First-principles data

DFT-PBE predicts that cubic Laves phase LaNi2 (+1% biaxial strain in the (111) plane) has a cell volume per atom of 16.9 Å³ per atom. Measurements on unstrained LaNi2 (Fd-3m) find a volume of 16.56 Å³/atom (diffraction).
DFT-PBEsol predicts that Bi3As5 in R3m, no. 160 (at 2 GPa) (remark: doubtful) has a mean density of states in a window of roughly ±0.2 eV centred on E_F of 0.080 states/eV per atom.
DFT-PBEsol predicts that Cu2NiSn in Amm2, no. 38 (-2% biaxial strain in the (001) plane) has an a of 4.167 angstrom, a b-axis lattice constant of 5.321 angstrom, a lattice parameter c of 9.436 angstrom, a theoretical density of 9.665 g cm⁻³, an average distance from each atom to its closest neighbor of 2.551 angstrom and a smallest first-neighbour distance of tin of 2.605 angstrom.
DFT-PBEsol predicts that InBPAs in R3m, no. 160 has a formation energy from the elements of 0.13 eV atom⁻¹.
DFT-HSE06 predicts that a sheet of InS has a calculated band gap E_g of 2.94 eV.
SevenNet-l3i5+D3(BJ) (machine-learned potential) predicts that KLaSn2O6 in P4/mmm (-1.5% uniaxial strain along [001]) has a cell volume per atom of 13.5 Å³ per atom.
DFT-PBEsol predicts that CrSO6 in P4mm, no. 99 has a cell volume per atom of 12.3 Å³ per atom.
HSE06@PBE gives MgCd2ZnTe4 in Cm (+0.5% uniaxial strain along [001]) a calculated band gap E_g of 1.72 eV.
PET-OMat-S (machine-learned potential) gives TaRuNiAl in P4mm, no. 99 (remark: without LO-TO splitting) a highest optical phonon frequency at Γ of 325 cm-1.
PBE+D3(BJ) gives In3GaO6 in R3, no. 146 (+3.38% shear strain between [0001] and [11-20]) an electron effective mass of 0.15 m0.
DFT-PBEsol gives InGe2TaO6 in P4/mmm, no. 123 a calculated band gap E_g of 0.67 eV.
DFT-PBEsol predicts that a two-dimensional (2D) nanosheet of ZrSn2STe4Se has a work function of 5.26 eV.
HSE06@PBE gives rubidium selenide in P6_3/mmc, no. 194 (at 0.5 GPa) a calculated band gap E_g of 2.46 eV.
DFT-r2SCAN predicts that In2Al2As3Bi in Pm, no. 6 has an avg. NN distance at the Bi site (4 neighbors) of 2.742 angstrom.
DFT-PBE predicts that Pt3Pd5Ge8 in Pm (+1% biaxial strain in the (100) plane) has a calculated band gap E_g of 0.00 eV.
DFT-PBE predicts that sodium lutetium sulfide in R-3m, no. 166 (+3.6% shear strain between [1-100] and [11-20]) has a calculated min. direct gap of 3.107 eV.
PBE+U gives Fe3MnSiO7 in P6_3, no. 173 a largest on-site spin moment of 3.740 μ_B.
DFT-PBE gives tetragonal zinc fluoride (+0.75% shear strain between [001] and [100]) an average distance from each atom to its closest neighbor of 2.066 angstrom, a smallest first-neighbour distance of fluorine of 2.066 angstrom and a longest F–neighbour distance in the first coordination sphere of 2.074 angstrom.
PET-OMAD-S (machine-learned potential) predicts that silicon diselenide in C2, no. 5 (+1% biaxial strain in the (001) plane) has a cell volume per atom of 31.0 Å³ per atom. In the lab, unstrained SiSe2 (Ibam) shows a volume of 28.25 Å³/atom (diffraction).
DFT (LDA) predicts that Rb3TaO8 in I-42m, no. 121 (+1.2% uniaxial strain along [100]) has an energy relative to the unstrained structure of 0.433 meV/atom and a uniaxial stress (tension positive) of 0.985 GPa.
DFT-PBE predicts that Ir2ClBr5 in Amm2, no. 38 (remark: doubtful) has an electron effective mass of 1.33 m0.
MACE-MPA-0 (machine-learned potential) predicts that CrW2CN2 in Imm2, no. 44 (remark: not the ground state) has a wavenumber of the lowest-lying optical phonon at the Brillouin zone centre (negative if imaginary) of -214.2 cm-1.
r2SCAN+rVV10 gives Pb2Bi2Se5 in P-3m1, no. 164 a hole conductivity effective mass (directional harmonic mean) of 0.204 m0.
DFT-PBE gives Cd2HgS2Se in P3m1, no. 156 a formation energy from the elements of -0.49 eV atom⁻¹.
AM05 predicts that Li6PAs in P-6m2, no. 187 has a hole conductivity effective mass (directional harmonic mean) of 0.527 m0.
AM05 gives C15 ZrV2 (-1.2% biaxial strain in the (001) plane) a cell volume per atom of 16.0 Å³ per atom. Experiment gives unstrained ZrV2 (Fd-3m) a volume of 17.01 Å³/atom (diffraction).
DFT-PBE gives Ti2Si3C5 in R3m, no. 160 a formation energy from the elements of -0.14 eV atom⁻¹.
DFT-PBEsol predicts that LaScAl2O6 in I-42m, no. 121 has an electron effective mass of 1.30 m0.
DFT-PBE gives Sn3STe2 in P-3m1 an elastic stiffness c44 of 41.81 GPa, a Poisson's ratio (Voigt–Reuss–Hill average) of 0.246, an isotropic aggregate V_P of 3.666 km/s, an isotropic aggregate V_S of 2.126 km/s and a θ_D from the mean sound velocity of 226.0 K.
MACE-MPA-0 (machine-learned potential) gives Sr2RuSnO6 in I4/m, no. 87 (+1.2% uniaxial strain along [100]) (remark: not the ground state) a cell volume per atom of 13.3 Å³ per atom.
MACE-MPA-0 (machine-learned potential) gives CrRh3 in Pm-3m a wavenumber of the lowest-lying optical phonon at the Brillouin zone centre (negative if imaginary) of 159.8 cm-1.
SevenNet-l3i5 (machine-learned potential) predicts that Cr6FeNi in Pm-3, no. 200 has a wavenumber of the lowest-lying optical phonon at the Brillouin zone centre (negative if imaginary) of 122.4 cm-1.